{"compound": "wurtzite zinc(II) oxide", "space_group": "P63mc, #186", "system": "-0.5% axial strain in the [11-20] direction", "method": "PBEsol", "lowest optical phonon frequency at Γ (imaginary shown as negative) [cm-1]": 93.98}
{"compound": "2H-SnS2", "space_group": "P-3m1", "method": "GW (G₀W₀@PBE)", "calculated minimum direct band gap [eV]": 2.498, "experimental value": "smallest direct gap = 2.88 eV (CdI2 type (C6), direct transition, optical absorption)"}
{"compound": "AlFeO6Y2", "space_group": "Fm-3m, #225", "system": "at 10 GPa", "method": "PBE", "net spin moment [Bohr magnetons per atom]": 0.10}
{"compound": "MoNi", "space_group": "P4/mmm, #123", "system": "in the NiFe lattice", "method": "PBE", "electronic density of states near the Fermi level (within about 0.2 eV) [states/eV per atom]": 0.911, "average vF [10⁵ m/s]": 4.497, "largest atomic spin magnetic moment [Bohr magnetons]": 0.000}
{"compound": "Ba2LaNaO12Ti4", "space_group": "P4/mmm, #123", "method": "PBE", "calculated minimum direct band gap [eV]": 1.823}
{"compound": "NaCl-type magnesium telluride", "system": "[111] axis strained by +2%, remaining dimensions unchanged", "method": "HSE06@PBE", "calculated minimum direct band gap [eV]": 3.020, "experimental value": "unstrained MgTe (F-43m): band gap = 3.6 eV"}
{"compound": "ZrTiSi4", "space_group": "F222", "system": "+1.6% biaxial strain in the (001) plane", "method": "PBE", "remark": "doubtful", "E(ε) − E(0) [meV/atom]": 6.585}
{"compound": "ordered GeTe0.75Se0.25", "space_group": "R3m, #160", "method": "PET-OMat-S (machine-learned potential)", "compression modulus [GPa]": 29}
{"compound": "Cu5Ta3", "space_group": "P-6m2, #187", "method": "PBE", "electronic density of states near the Fermi level (within about 0.2 eV) [states/eV per atom]": 1.021}
{"compound": "ordered MoS1.5Se0.5", "system": "atomically thin sheet, uniaxial ε = -0.75% along the shortest lattice translation", "method": "SCAN", "remark": "doubtful", "conduction band minimum below the vacuum level [eV]": 4.10}
{"compound": "Hf4LiNaO12Sc2", "space_group": "Pm, #6", "method": "MS2", "remark": "doubtful: it includes the strain energy of another functional's geometry", "formation energy [eV per atom]": -3.26}
{"compound": "palladium", "space_group": "Fm-3m, #225", "system": "at 1.5 GPa", "method": "r²SCAN+SOC", "calculated band gap [eV]": 0.00, "experimental value": "Pd (Fm-3m) at ambient pressure: band gap = 0 eV (a metal, no gap)"}
{"compound": "Sn3Ge5", "space_group": "P-43m", "method": "GFN1-xTB (tight binding)", "compression modulus [GPa]": 67}
{"compound": "ordered Si0.5Ge0.5", "space_group": "Pmm2, #25", "system": "+2.4% (001) biaxial strain", "method": "PBE", "mean atomic volume [A^3/atom]": 22.6}
{"compound": "cubic perovskite BaMoO3", "space_group": "Pm-3m, #221", "system": "-1% (110) biaxial strain", "method": "vdW-DF-C09", "remark": "doubtful: the k-mesh, or the interpolation on it, may be too coarse", "electronic density of states near the Fermi level (within about 0.2 eV) [states/eV per atom]": 0.369}
{"compound": "Si3C2Ge", "space_group": "I-4m2", "method": "PBEsol", "mean atomic volume [A^3/atom]": 13.3}
{"compound": "Pd3Cu", "space_group": "Cmmm", "system": "+0.8% biaxial strain in the (001) plane", "method": "PBE", "electronic density of states near the Fermi level (within about 0.2 eV) [states/eV per atom]": 1.164, "average vF [10⁵ m/s]": 3.182, "average in-plane normal stress (+ tensile, − compressive) [GPa]": 2.080}
{"compound": "Ag2Cu7Ni3", "space_group": "P-4m2, #115", "method": "PET-OMat-S (machine-learned potential)", "second-order elastic constant C44 [GPa]": 73.12}
{"compound": "LiMg2Pd2Y3", "space_group": "R-3m, #166", "method": "PBE", "density [g/cm³]": 4.653, "average nearest-neighbor distance [Å]": 2.874, "cell parameter a [Å]": 4.483, "unit cell dimension c [Å]": 32.92, "mean bond length between the Mg site and its 6 nearest neighbours [Å]": 2.756}
{"compound": "ordered Si0.5Ge0.125Sn0.375", "space_group": "Cm, #8", "method": "PBEsol", "formation energy [eV per atom]": 0.10}
{"compound": "AuBZn3", "space_group": "P6/mmm, #191", "system": "at 6 GPa", "method": "LDA", "electronic density of states near the Fermi level (within about 0.2 eV) [states/eV per atom]": 0.177}
{"compound": "YBiH2O4", "space_group": "Pm", "method": "PBE", "remark": "doubtful", "reciprocal of the direction-averaged inverse hole effective mass [m_e]": 1.905}
{"compound": "Al4MgO8Zn", "space_group": "Cm, #8", "system": "+1.5% (001) biaxial strain", "method": "rigid-ion Morse (force field)", "mean atomic volume [A^3/atom]": 9.7}
{"compound": "ordered Ga0.5Al0.5N", "space_group": "P3m1, #156", "system": "-0.8% (0001) biaxial strain", "method": "r2SCAN", "strain perpendicular to the (0001) plane [%]": 0.407}